Computed values

crystal  space group  system  theory  result  expt.
monoclinic Sc₃InAlN₅  Cm, monoclinic  O substitutional on N (O_N) (next to 1 In and 5 Sc), sublattice concentration 1/15  DFT-r2SCAN  lattice constant a 10.46 Å; lattice constant b 3.140 Å; lattice constant c 7.693 Å; mean distance from the doped site to its 6 nearest neighbours 2.285 Å; change in volume per atom -0.169 %  -
tetragonal TiTaRu₂  P4/mmm, tetragonal  -  DFT-PBEsol  lattice constant a 3.073 Å; lattice constant c 6.255 Å; density 12.12 g/cm³; mean distance to the nearest neighbour 2.660 Å; shortest distance between two atoms 2.643 Å  -
beta-Co  -  -  DFT-PBEsol  lattice constant a 3.460 Å; density 9.446 g/cm³; mean distance to the nearest neighbour 2.447 Å; shortest distance between two atoms 2.447 Å  a = 3.55 Å (fcc, 298 K), density = 8.7 g/cm³ (α, fcc, high-temperature phase)
rhombohedral InAuSb₂  R3m, rhombohedral  -  DFT-PBE  lattice constant a 4.523 Å; lattice constant c 22.40 Å  -
Ga2AlP3  C222  -  DFT-PBE  lattice constant a 5.509 Å; lattice constant b 16.50 Å; lattice constant c 5.507 Å  -
hexagonal ordered W₀.₅Mo₀.₅Te₂  P6̄m2, hexagonal  -  rVV10  lattice constant a 3.598 Å; lattice constant c 14.24 Å; density 8.220 g/cm³; mean distance to the nearest neighbour 2.767 Å; mean distance from Te to its 3 nearest neighbours 2.767 Å  -
cubic V₆CdGe  Pm3̄, cubic  -  DFT-PBEsol  lattice constant a 4.801 Å; density 7.362 g/cm³; mean distance to the nearest neighbour 2.384 Å; mean distance from Cd to its 12 nearest neighbours 2.710 Å  -
monoclinic Ga₆N₅P  Cm, monoclinic  -  DFT-r2SCAN  lattice constant a 17.18 Å; lattice constant b 3.285 Å; lattice constant c 5.375 Å  -
orthorhombic ordered SnS₁.₅Se₀.₅  Imm2, orthorhombic  Sb substitutional on S (Sb_S) (site 2 of 3), sublattice concentration 1/12  DFT-r2SCAN  lattice constant a 7.444 Å; lattice constant b 7.529 Å; lattice constant c 10.73 Å; mean distance from the doped site to its 3 nearest neighbours 2.930 Å; change in volume per atom 1.974 %  -
trigonal BiBr₃  P3̄1m, trigonal  Te substitutional on Br (Te_Br), 16.7% Te substitution  PBE+D3(BJ)  lattice constant a 7.265 Å; lattice constant c 6.173 Å; mean distance from the doped site to its 2 nearest neighbours 3.020 Å; change in volume per atom -0.606 %  -
clinopyroxene MgGeO₃  -  -  DFT-PBE  lattice constant a 9.736 Å; lattice constant b 9.071 Å; lattice constant c 5.234 Å; density 4.245 g/cm³; mean distance to the nearest neighbour 1.821 Å; β of the conventional cell 101.2 °  a = 9.604, b = 8.937, c = 5.16 Å (298 K, X-ray powder diffraction, on the paper's own axes); MgGeO3 (ilmenite, R-3): density = 4.97 g/cm³
tetragonal ordered Sn₀.₅Si₀.₅O₂  P4̄2₁m, tetragonal  -  DFT-PBEsol  lattice constant a 4.477 Å; lattice constant c 5.937 Å; density 5.884 g/cm³; mean distance to the nearest neighbour 1.839 Å; shortest distance between two atoms 1.802 Å  -